Formula & Space group & System & Functional & Remark & Result & experiment \\
\hline
As$_{2}$HgO$_{6}$ & P-31m & - & PBEsol, with HSE06's band energies & - & electron weighted mobility μ$_{w}$ (mobility × DOS mass^(3/2)) 23 cm2/V·s; μ$_{e}$ along c 160 cm2/V·s & - \\
Nb$_{2}$O$_{9}$Sr$_{4}$ & P2$_{1}$/c & - & HSE06 hybrid DFT & - & computed bandgap 4.85 eV & - \\
Mg$_{23}$Sr$_{6}$ & Fm-3m & (111) facet & r2SCAN meta-GGA & - & E$_{surf}$ 0.68 J/m2 & - \\
Sr2Cu2ZrSe5 & C2/m & - & HSE06 hybrid DFT & - & computed bandgap 0.74 eV & - \\
Th2CoC & Cmcm & - & r2SCAN meta-GGA & - & net magnetization 0.00 Bohr magnetons per atom & - \\
CaNb$_{2}$O$_{4}$ & Pbcm & start: r²SCAN & GW (G0W0@r²SCAN) & - & computed bandgap 2.09 eV & - \\
Al$_{8}$CoTa$_{2}$ & P4/mmm & - & r2SCAN meta-GGA & - & net magnetization 0.00 Bohr magnetons per atom & - \\
TiP-type AsHf & P6$_{3}$/mmc & - & rev-vdW-DF2 & - & theoretical density 10.70 g/cm³; decomposition energy ΔE$_{d}$ (compound minus competing phases) -159 meV atom⁻¹; N(E$_{F}$) 0.28 per eV per atom & - \\
CuInTe2 & I-42d & temperature: 300 & Boltzmann equation in the hybrid HSE06 & - & Tr(κ$_{ph}$)/3 at 300 K at the HSE06 level 6.9 W/(m K); phonon thermal conductivity κ$_{ph}$ in the direction where it is lowest, from the Boltzmann equation with HSE06 at 300 K 6.82 W/(m K); ratio of largest to smallest principal lattice thermal conductivity at 300 K from the phonon Boltzmann equation at the HSE06 level 1.03; HSE06-BTE average phonon linewidth normalized by frequency at 300 K 1.40 %; proportion of lattice thermal conductivity due to interband phonon tunnelling at 300 K (Boltzmann transport, HSE06) 2.00 % & thermal conductivity 6.12 W/(m K) (polycrystal, 295 K, laser flash) \\
MgCr4Se8 & F-43m & - & r2SCAN meta-GGA & - & bulk elastic modulus 51 GPa & - \\
Hg$_{2}$O$_{5}$Re & P-1 & (11-1) facet & r²SCAN+rVV10 & - & ionisation energy 7.40 eV & - \\
S$_{10}$SbTa$_{2}$ & P2$_{1}$2$_{1}$2 & - & r2SCAN meta-GGA & - & r2SCAN electronic dielectric constant 5.44 & - \\
Bi$_{2}$CoHf$_{6}$ & P-62m & - & a learned potential, harmonic, on a structure that the potential relaxed and DFT didn't & - & minimum optical mode frequency at Γ from a machine-learning force field (MLFF, imaginary modes negative) 68 cm-1; ω$_{max}$(Γ) (MLIP, no LO-TO splitting) 206 cm-1; lowest vibrational wavenumber among modes that double the unit cell (machine-learned force field, negative when imaginary) 47 cm-1; MLIP minimum phonon frequency ω$_{min}$ (negative if imaginary, otherwise 0) 0 cm-1; phonon ω$_{max}$ (MLIP) 225 cm-1; average phonon frequency from a machine-learning interatomic potential 116 cm-1 & - \\
Li$_{2}$Si$_{2}$SrZn$_{2}$ & R-3m & - & DFT (PBEsol) & - & frequency of the softest optical mode at the Brillouin-zone center 71 cm-1; frequency of the highest optical mode at q = 0 neglecting LO–TO splitting 372 cm-1; frequency ω for in-phase motion of strontium and its periodic copies 103.7 cm-1 & - \\
CGa$_{3}$N$_{3}$Si & P3m1 & - & an optimally tuned hybrid (PBE-based, with a spin-orbit correction) & - & excess of the minimum direct energy gap over E$_{g}$ as predicted by the optimally tuned hybrid 0.00 eV & - \\
CrCs$_{2}$F$_{6}$Na & R-3m & - & r²SCAN+U & - & theoretical density 4.45 g/cm³; decomposition energy ΔE$_{d}$ (compound minus competing phases) -41 meV atom⁻¹ & - \\
CaRu$_{2}$Si$_{2}$ & I4/mmm & - & r2SCAN meta-GGA & - & volume per atom 16.9 Å^3/atom & - \\
BaCaPb & Pnma & - & r2SCAN meta-GGA & - & theoretical density 5.47 g/cm³; decomposition energy ΔE$_{d}$ (compound minus competing phases) -54 meV atom⁻¹; atomisation energy per atom 3.10 eV/atom & - \\
CaLiSb & Pnma & - & r2SCAN meta-GGA & - & volume per atom 24.6 Å^3/atom & - \\
O$_{3}$SiV & R-3 & - & r²SCAN+U & - & net magnetization 0.00 Bohr magnetons per atom & - \\
Ca$_{4}$N$_{4}$Ru & P-1 & - & r2SCAN meta-GGA & - & volume per atom 15.2 Å^3/atom & - \\
InSbSe & Pnma & - & r²SCAN+rVV10 & - & modulus of elasticity in shear 14 GPa; elastic modulus (E) 35 GPa & - \\
Cd$_{4}$SSe$_{2}$Te & I-42m & (102) facet & r²SCAN+rVV10 & - & ionisation energy 5.87 eV & - \\
KYO2 & R-3m & - & HSE06 hybrid DFT & - & computed lowest direct bandgap 5.82 eV; computed fundamental gap including spin–orbit effects 5.59 eV & - \\
Na$_{2}$O$_{2}$ & P-62m & - & r²SCAN0 & - & formation energy from the elements -1.17 eV/atom & formation enthalpy -510.9 kJ/mol (298 K) \\
GePt$_{2}$Y & Pnma & - & r2SCAN meta-GGA & - & bulk elastic modulus 147 GPa & - \\
Rb2Sb4S7 & P21/c & - & r²SCAN, of the electrons alone, at long wavelengths & - & optical birefringence 0.605; refractive index 2.702 & - \\
Cu$_{2}$SSe$_{2}$Sn & Cmc2$_{1}$ & (310) facet & r2SCAN meta-GGA & - & work function Φ 5.18 eV & - \\
SiSrZn & P6$_{3}$/mmc & - & r2SCAN meta-GGA & - & bulk elastic modulus 55 GPa & - \\
CuSi$_{4}$Ti$_{2}$ & Cmcm & - & r2SCAN meta-GGA & - & room-temperature resistivity 30.4 μΩ·cm & - \\
CGaTm$_{3}$ & Pm-3m & - & r2SCAN meta-GGA & 4f levels left out & computed bandgap 0.00 eV & - \\
I$_{3}$NdSc & C2/m & - & r²SCAN+rVV10 & - & bulk elastic modulus 20 GPa & - \\